First-principles data

* B20 PtAl [P2_13], at the r2SCAN geometry: RPA cohesive energy (Ec) 5.50 eV atom⁻¹
* CuB2O4 [I-42d]: HSEsol optical dielectric constant 3.18
* CeSn3 [Pm-3m]: PBE+D3 mean atomic volume 25.2 A^3/atom; vs lab value: volume = 26.14 Å³/atom (diffraction)
* carlinite (dithallium sulfide): HSEsol ΔHf -0.34 eV atom⁻¹; vs lab value: Tl2S (R-3): formation enthalpy = -22.7 kcal/mol (298 K)